tetragonal CePbCuO4 (I4mm)
functional: LDA+U
calculated band gap: 0.00 eV

tetragonal InNi3 (I4/mmm), on the lattice of TaNi3
functional: DFT-PBEsol
calculated band gap: 0.00 eV
measured: unstrained InNi3 (P63/mmc): band gap 0 eV (a metal, no gap)

LaTaO4 (Cmc21), -2.4% biaxial strain in the (001) plane
functional: DFT-PBE
calculated band gap: 3.67 eV

tetragonal CaHfO2S (P4/mmm), at 3 GPa
functional: DFT (r2SCAN)
calculated band gap: 2.64 eV

monoclinic Li4InVO6 (Cm), +1% biaxial strain in the (001) plane, other dimensions held
functional: GW (G0W0@PBE)
calculated band gap: 5.18 eV

monoclinic GeSi2N4 (Cc)
functional: HSE06@PBE
calculated band gap: 4.70 eV

BNbO4 (Cmmm)
functional: GW (G0W0@PBE)
calculated band gap: 1.58 eV

orthorhombic MnTe (Cmc2_1)
functional: r²SCAN0
calculated band gap: 3.87 eV
measured: MnTe (B8, P63/mmc): optical gap 1.3 eV

orthorhombic PbZn2SeTe2 (Imm2)
functional: DFT (LDA)
calculated band gap: 0.81 eV

triclinic Hg2B2O5 (P-1), on the lattice of Cd2B2O5
functional: HSE06@PBE
calculated band gap: 3.55 eV

thortveitite-type Mg2As2O7, +2% uniaxial strain along [100]
functional: DFT (r2SCAN)
calculated band gap: 4.11 eV

1T-HfSe2
functional: vdW-DF-cx
calculated band gap: 0.26 eV
measured: band gap 1.22 eV (CdI2-type layered hexagonal, single crystal, 300 K, optical absorption)

orthorhombic BaCaHf2O6 (Amm2)
functional: HSE03
calculated band gap: 4.98 eV

monoclinic GeSiO4 (P2_1), -1.2% biaxial strain in the (100) plane
functional: hybrid DFT (HSE06)
calculated band gap: 5.75 eV

GeSiC2 (P-4m2)
functional: GW (G0W0@LDA)
calculated band gap: 2.37 eV

trigonal HfRuN2 (P3m1), on the lattice of HfNbN2
functional: DFT (LDA)
calculated band gap: 0.00 eV